Computed values

Experiment gives ZnGa2GeN4 (alloy, P63mc) a band gap of 3.02 eV. At the G0W0 with spin-orbit coupling level, ZnGa2GeN4 (space group I-42m) shows a calculated bandgap energy of 3.2 eV. At the DFT-r2SCAN level, Tl2Zn3Te4 (space group No. 15) shows a calculated bandgap energy of 1.6 eV. According to DD-r²SCANH with spin-orbit coupling, LiInSeS (space group R3m) has a calculated bandgap energy of 2.1 eV. As measured, AgAlTe2 (I-42d) has a band gap of 2.27 eV (300 K, room-temperature measurement quoted from Tell et al.). At the DD-r²SCANH with spin-orbit coupling level, AgAlTe2 (silver aluminum telluride) (space group No. 115) shows a calculated bandgap energy of 1.6 eV. At the DFT-r2SCAN level, RhTl3 (space group No. 136) shows a calculated bandgap energy of 0.0 eV. According to DFT-HSE06, NaMg4V3O12 (space group No. 122) has a calculated bandgap energy of 5.0 eV. According to DD-RSH-CAM with spin-orbit coupling, CsSrH3 (space group No. 221) has a calculated bandgap energy of 5.3 eV. At the DFT-r2SCAN level, Pd2P2O7 (palladium pyrophosphate) (space group No. 15) shows a calculated bandgap energy of 1.2 eV. According to DFT-r2SCAN, LiHoMgWN4 (space group No. 14) (remark: 4f levels left out) has a calculated bandgap energy of 2.7 eV. At the DFT-HSE06 level, Ga3PTe3 (space group No. 9) shows a calculated bandgap energy of 1.2 eV. When In2S3 (I41/amd) is measured, the band gap is 2.0 eV (β, direct). According to DFT-HSE06, In2S3 (space group I41/amd) has a calculated bandgap energy of 1.9 eV. According to DFT-HSE06, Cs2MgHg2Te4 (space group Ibam) has a calculated bandgap energy of 2.0 eV.